First-principles data

Task: estimate the SevenNet-l3i5+D3(BJ) (machine-learned potential) result for C₁₄H₂₀AuF₁₂N₂O₂ [P2/c, no. 13] (remark: without LO-TO splitting).
Answer: highest optical phonon frequency at Γ 3313 cm^-1

Q: What does HSE06 give for Sc₂In₃AlN₆ [P3m1, no. 156]?
A: The lattice parameter a is 3.186 angstrom, the unit-cell edge length c is 15.59 angstrom, the crystallographic density D_x is 6.609 g/cc, the average nearest-neighbor distance ⟨d_NN⟩ is 2.229 angstrom, the d_min(Al–first shell) is 2.142 angstrom and the longest Al bond length in the first coordination shell is 2.143 angstrom.

Experiment gives MoN (phase not stated) a band gap of 0 eV (a metal, no gap).
Q: What does HSE06 give for MoN (molybdenum mononitride) [Pnma, no. 62]?
A: The computed E_gap is 0.00 eV.

Task: estimate the PET-OMat-S (machine-learned potential) result for Cd2PtSn [Cmc21].
Answer: atomic volume 21.6 Å³ per atom

Task: estimate the r²SCAN result for HfZrCu2Ga2 [P-6m2] (-0.5% uniaxial strain along [0001]).
Answer: average strain perpendicular to the loading direction 0.155 %

Task: estimate the LDA result for ordered In₀.₅Ga₀.₅Sb [P4/mmm, no. 123].
Answer: near-Fermi-level density of states (DOS, window half-width ≈ 0.2 eV) 0.583 states/eV per atom, mean magnitude of the group velocity on the Fermi surface 8.746 10⁵ m/s, polycrystalline shear modulus in the Voigt-Reuss-Hill approximation 17.84 GPa, Hill-averaged Young's modulus 48.95 GPa, C11 89.54 GPa and C12 77.18 GPa

Q: What does PBEsol give for Li₄IrO₄ [I4/m, no. 87] (remark: not the ground state)?
A: The C44 is 31.36 GPa, the maximum local spin moment is 1.376 μB, the Poisson's ratio from the Hill-averaged bulk and shear moduli is 0.319, the polycrystalline longitudinal elastic wave velocity v_l is 4.144 km/s, the transverse acoustic velocity v_T in polycrystalline form is 2.136 km/s and the Debye temperature derived from elastic moduli is 327.2 K.

Task: estimate the LC-ωPBE result for Li₂HgSnS₂Te₂ [C2, no. 5] (applied [010]–[001] shear of +5.4%).
Answer: computed minimum direct band gap 6.329 eV

In the lab, unstrained IrSn (P63/mmc) shows a volume of 19.05 Å³/atom (diffraction).
Q: What does PET-OMAD-S (machine-learned potential) give for NiAs-type IrSn [P63/mmc] (+1.5% biaxial strain in the (11-20) plane)?
A: The atomic volume is 19.3 Å³ per atom.

Task: estimate the r2SCAN+D3(BJ) result for HfW₂O₈ (hafnium tungstate) [P3̄m1, no. 164] (biaxially strained by +1% in the (0001) plane).
Answer: computed E_gap 4.07 eV

Task: estimate the r2SCAN+rVV10 result for Zr₂VCo₂Cu [P1̄, no. 2].
Answer: near-Fermi-level density of states (DOS, window half-width ≈ 0.4 eV) 0.994 states/eV per atom and E − E(C2/m ordering) 0.028 meV per atom

Task: estimate the r²SCAN result for K₂FeSe₂ [Ibam, no. 72] (remark: doubtful).
Answer: m_e* 1.76 mₑ